Computed values

SrAg2Si2 (space group I4/mmm) (at 2 GPa) was studied in DFT-LDA, where its volume equals 18.7 Å³ per atom. As measured, SrAg2Si2 (I4/mmm) at ambient pressure has a volume of 20.11 Å³/atom (diffraction).
TiLuSeO6 (space group #149) was studied in DFT (PBE), where its volume equals 11.8 Å³ per atom.
Within PET-OMat-S (machine-learned potential), CrAgCs2Cl6 (space group #164) (uniaxial strain ε = -1% along [11-20]) is found to have a volume of 31.1 Å³ per atom.
NbVTa2O10 (space group #38) (at 5 GPa) was studied in MACE-MPA-0 (machine-learned potential), where its volume equals 15.9 Å³ per atom.
Within GFN1-xTB (tight binding), fluorite-type cobalt disilicide (space group #225) (-1.5% (001) biaxial strain) is found to have a volume of 13.6 Å³ per atom. Experiment gives unstrained CoSi2 (Fm-3m) a volume of 12.87 Å³/atom (diffraction).
Within DFT (PBE), NiSr2TeO6 (space group #87) (remark: not the ground state) is found to have a volume of 13.1 Å³ per atom. When NiSr2TeO6 (C2/m) is measured, the volume is 12.34 Å³/atom (diffraction).
Within r²SCAN+D3(BJ), arsenous iodide (AsI3) (space group #148) (at 4 GPa) is found to have a volume of 31.8 Å³ per atom. As measured, AsI3 (R-3) at ambient pressure has a volume of 40.19 Å³/atom (diffraction).
Ni3PtFe (space group #107) (+1% (001) biaxial strain) was studied in PET-OMat-S (machine-learned potential), where its volume equals 12.2 Å³ per atom.
Within PBE+D4, gray arsenic (space group #166) (uniaxial strain ε = -1.2% along [1-100]) is found to have a volume of 20.8 Å³ per atom. In experiments on unstrained As (R-3m), the volume is 21.52 Å³/atom (299 K, diffraction).
Sc2AlN3 (space group P-3m1) (P3m1 order with 33% unlike pairs) was studied in DFT (r2SCAN), where its volume equals 10.3 Å³ per atom.
Within SevenNet-0 (machine-learned potential), PdAgCu2 (space group P4/mmm) (-1.5% biaxial strain in the (001) plane) is found to have a volume of 14.2 Å³ per atom.
Within PET-MAD-S 1.6 (machine-learned potential), ordered Ta1.5Nb0.5O5 (space group #38) (at 3 GPa) is found to have a volume of 16.6 Å³ per atom.
GeSi5 (space group #51) was studied in DFT (PBE), where its volume equals 21.0 Å³ per atom.
InGa5N6 (space group P3m1) (-1.5% biaxial strain in the (0001) plane) was studied in PET-OMat-S (machine-learned potential), where its volume equals 12.2 Å³ per atom.
Within PET-OMAD-S (machine-learned potential), α-titanium (uniaxial strain ε = +1% along [1-100]) is found to have a volume of 16.8 Å³ per atom. When unstrained Ti (P63/mmc) is measured, the volume is 17.66 Å³/atom (diffraction).
Within MACE-MPA-0 (machine-learned potential), Cu2ZnSiTe4 (space group I-4) is found to have a volume of 27.6 Å³ per atom.